Crystal	Space group	Case	Theory	Remark	Result	measured
NiHfSi2	Pmn2_1, No. 31	(100) facet, 7.7 Å thick film	PBE	doubtful: it includes the strain energy of another functional's geometry	surface energy 1.32 J/m2	-
Zn2MgO3	I-4m2, No. 119	magnesium-site lanthanum (La(Mg)), on 1 of 5 sublattice sites	PBEsol	-	lattice constant a 3.309 Å; mean distance from the doped site to its 4 nearest neighbours 2.263 Å; change in volume per atom 4.934 %	-
Fe2BaOS2	Pmmn, No. 59	(100) facet, 7.7 Å thick film	PBEsol	-	work function 3.60 eV	-
ordered InP0.5As0.5	R3m, No. 160	-	B3LYP	-	calculated widest gap near the Fermi level 0.629 eV; calculated gap between filled and empty levels 0.629 eV	-
Ga3AsBi2	Imm2	-	PBE+D4	doubtful: it includes the strain energy of another functional's geometry	formation energy -0.02 eV/atom	-
Mo2W	P-3m1, No. 164	-	r2SCAN	-	density of states within about 0.4 eV of the Fermi level 0.531 states/eV per atom	-
B-tantalum(V) oxide	C2/c, No. 15	neutral oxygen self-interstitial (O(i)), supercell size: 28 atoms, chemical potential limit: Ta-rich	r2SCAN	-	formation energy 6.20 eV	-
ordered Sn0.375Si0.625	P1, No. 1	neutral missing silicon atom (V(Si)) (site 1 of 5), calculated in a cell of 32 atoms	PBEsol	-	mean outward shift of the defect site's first shell of neighbours -0.367 Å; largest shift of a host atom 0.922 Å	-
TaC (tantalum monocarbide)	F-43m, No. 216	(110) facet, 8.5 Å thick film	PBEsol	-	density of states within about 0.2 eV of the Fermi level 0.351 states/eV per atom	-
L10 ZnPt	-	platinum-site palladium (Pd(Pt)), with 25% palladium	PBE	-	lattice constant a 2.891 Å; lattice constant c 3.486 Å; mean distance from the doped site to its 12 nearest neighbours 2.755 Å; change in volume per atom -0.376 %	-
ordered CaSe0.5Te0.5	R3m, No. 160	(11-20) facet, 7.1 Å thick film	r2SCAN	-	ionization energy 5.06 eV	-
Si3C	Pmn2_1, No. 31	(100) facet, 10.0 Å thick film	PBEsol	-	ionization energy 4.86 eV	-
Si2N2O (disilicon dinitride oxide)	Cmc2_1, No. 36	(010) facet, 11.0 Å thick film	PBEsol	-	calculated band gap 3.14 eV	-
ordered CuAl0.5Ga0.5O2	P-3m1, No. 164	copper-site mercury (Hg(Cu)), on 1 of 8 sublattice sites	HSE06	doubtful	calculated widest gap near the Fermi level 0.947 eV	undoped CuAl0.5Ga0.5O2 (alloy, R-3m): band gap 2.84 eV (optical absorption)
NiPt5VHfSi8	Pm, No. 6	-	r2SCAN	-	density 10.30 g/cm³; mean distance to the nearest neighbour 2.416 Å; lattice constant a 5.538 Å; lattice constant b 6.914 Å; lattice constant c 6.265 Å; β of the conventional cell 90.36 °	-
ordered In0.25Ga0.75As0.5Sb0.5	Cm, No. 8	-	SevenNet-0 (machine-learned potential)	-	volume 28.3 Å³/atom	-
ordered VSSe0.5Te0.5	P3m1, No. 156	-	HSE03	-	largest spin moment on one atom 1.213 μB	-
ordered Sn0.5Ge0.5Se0.5Te0.5	R3m, No. 160	-	HSE06@PBE	-	calculated widest gap near the Fermi level 0.268 eV; calculated gap between filled and empty levels 0.268 eV	-
ordered Sc0.5Al0.5N	P4/mmm, No. 123	neutral nitrogen self-interstitial (N(i)), calculated in a cell of 32 atoms	HSE06	doubtful	calculated widest gap near the Fermi level 0.586 eV	-
AgNi	P-6m2, No. 187	(11-20) facet, 6.7 Å thick film	PBEsol	-	surface energy 1.39 J/m2	-
VTiSi4	Amm2, No. 38	(010) facet, 3.5 Å thick film	PBEsol	-	work function 4.57 eV	-
Cs2FI	P4/mbm, No. 127	-	r2SCAN	-	hole mass (harmonic mean over directions) 0.783 m_e	-
MoPt2-type Pt2V	-	(010) facet, 9.4 Å thick film	PBEsol	-	density of states within about 0.2 eV of the Fermi level 1.172 states/eV per atom	-
V2TaNbO8	Immm	-	PBE	-	net magnetic moment 0.33 μB/atom	-
SnAuY	P6_3mc, No. 186	(10-10) facet, 12.2 Å thick film	r2SCAN	-	work function 4.58 eV	-
hexagonal tungsten mononitride	P-6m2, No. 187	(11-20) facet, 10.0 Å thick film	PBE	-	density of states within about 0.2 eV of the Fermi level 0.484 states/eV per atom	-
Sr2LaRuO6	R-3	neutral La-on-Sr antisite, 30-atom cell	HSE06	not the ground state; doubtful: the step to a band edge, which was taken from another method's bands, may not hold here	calculated gap between filled and empty levels 0.000 eV	-
matlockite-type BaFCl	-	(100) facet, 8.9 Å thick film	vdW-DF-cx	-	ionization energy 6.20 eV	-
ordered Sc0.25Ga0.5Al0.25N	Cm, No. 8	-	PBE	-	mean distance from Sc to its 6 nearest neighbours 2.206 Å; mean distance from Ga to its 6 nearest neighbours 2.148 Å	-
Al2InP3	P3m1, No. 156	(11-20) facet, 8.0 Å thick film	HSE06@PBE	-	calculated smallest direct gap 2.345 eV	-
ordered Ge0.5Sn0.5Si2N4	P1, No. 1	-	PBEsol	-	lattice constant a 5.774 Å; lattice constant b 5.803 Å; lattice constant c 5.808 Å	-
SnHfO4	P2/c, No. 13	-	PBE	-	volume 14.3 Å³/atom	-